Simulation summary

* MgO (magnesium oxide) [P63/m]: PBEsol C33 170.4 GPa, C44 37.38 GPa, VRH Poisson's ratio 0.340, longitudinal wave velocity of the polycrystalline aggregate 7.781 km/s, polycrystalline transverse sound velocity 3.834 km/s, elastic Debye temperature θD 527.9 K; vs experiment: MgO (Fm-3m): longitudinal speed of sound 9.65 km/s (295 K, Voigt-Reuss-Hill average of measured elastic constants); MgO (cubic, Fm-3m): Poisson's ratio 0.18; MgO (periclase, Fm-3m): Debye temperature 946 K (single crystal); MgO (rock salt, Fm-3m): transverse speed of sound 6.039 km/s (293 K, Hill average of single-crystal constants, resonance)
* CdVPd2 [P4/mmm]: HISS calculated bandgap energy 0.0 eV
* Mg2AgGaS4 [I-42m]: r²SCAN a 5.738 angstrom, c 10.74 angstrom, theoretical density 3.328 g/cc, mean nearest-neighbour (NN) spacing 2.360 angstrom
* L12 PtNi3 [Pm-3m], +1% biaxial strain in the (110) plane: LDA DOS within ~0.2 eV of EF 1.775 states/eV per atom, average vF 2.383 10⁵ m/s, spin polarisation in the vicinity of the Fermi level -48.79 %, maximum local spin moment 0.560 μ_B, elastic strain energy 3.152 meV/atom, avg. in-plane stress (+ = tension) 4.425 GPa
* tetragonal VIr: PBEsol+DMFT maximum dynamically screened moment of a d shell in the paramagnetic state 0.316 μ_B, max. instantaneous d moment 1.869 μ_B, mass enhancement factor 1.272
* HfTiRuPtSb2 [Cc], +0.8% axial strain in the [010] direction: PET-MAD-S 1.6 (machine-learned potential) average volume per atom 20 A^3/atom
* Pb3PO4F3 [P1]: SevenNet-0 (machine-learned potential) lowest optical-branch frequency at the BZ center (negative for an imaginary mode) 26.22 1/cm
* CaYIr4 [F-43m], +3% biaxial strain in (001), no Poisson relaxation: OFR2 DOS within ~0.2 eV of EF 0.915 states/eV per atom, elastic strain energy 39.41 meV/atom, avg. in-plane stress (+ = tension) 11.42 GPa
* SrCaZrPbO6 [R3]: SevenNet-0 (machine-learned potential) average volume per atom 15 A^3/atom
* MgSc2Te4 [R-3m]: BEEF-vdW (remark: without LO-TO splitting) highest phonon wavenumber at q = 0 (without LO–TO splitting) 248 1/cm
* CoTeO [P4/nmm]: HSE12s (remark: doubtful) average volume per atom 19 A^3/atom
* HgBe2S2Se [R3m]: PBEsol directionally averaged hole effective mass (harmonic mean) 0.238 m₀, shear modulus (VRH average) 34.34 GPa, Young's modulus (Voigt–Reuss–Hill average) 88.97 GPa, C11 107.7 GPa, C12 44.63 GPa
* ordered BeSe0.25Te0.75 [P-4m2]: HSE06 calculated bandgap energy 2.6 eV
* CaCo2Si2 [I4/mmm]: BEEF-vdW DOS within ~0.2 eV of EF 0.449 states/eV per atom
* Sc3SbSe2Te4 [R3m]: vdW-DF-cx (remark: doubtful: the gap is so narrow that the bands may be inverted) directionally averaged hole effective mass (harmonic mean) 0.479 m₀
* L12 TiPd3 [Pm-3m], (111) plane strained biaxially by +1.5%: MEAM (force field) lowest optical-branch frequency at the BZ center (negative for an imaginary mode) 124.6 1/cm
* NaAgAl2S4 [I-4]: LDA average volume per atom 21 A^3/atom
* Be2Ge2PBi3 [C2]: r²SCAN (remark: doubtful: the gap is so narrow that the bands may be crossed or inverted) calculated bandgap energy 0.1 eV
* SrF2 [P42/mnm]: PET-OMat-S (machine-learned potential) energy difference ΔE with respect to the fluorite structure 86.16 meV/atom
* Zn2AlBiO6 [R3], (11-20) plane strained biaxially by -2%: PBE0 calculated lowest direct bandgap 3.330 eV
* cubic ReO3 [Pm-3m], +0.5% uniaxial strain along [111]: PBEsol DOS within ~0.2 eV of EF 0.219 states/eV per atom, average vF 8.714 10⁵ m/s, direction-averaged Drude plasma frequency 5.806 eV, ab-plane unscreened plasma frequency 5.787 eV, Drude ħω_p (c-axis component) 5.845 eV, (ρλ)_avg over directions 13.03 10⁻¹⁶ Ω m²; vs experiment: ReO3 (Pm-3m): plasma energy 5.5 eV (by Drude analysis of optical data, on a bulk sample); unstrained ReO3 (Pm-3m): plasma energy 5.5 eV
* Cu2Al2S3Te [C2], (100) plane strained biaxially by +2.25%: PBEsol average volume per atom 20 A^3/atom
* ordered Hf1.75Zr0.25Al [Cm]: PBEsol K0 111 GPa
* ScHgGaAl [Pmmm]: r2SCAN+SOC E_form -0.4 eV per atom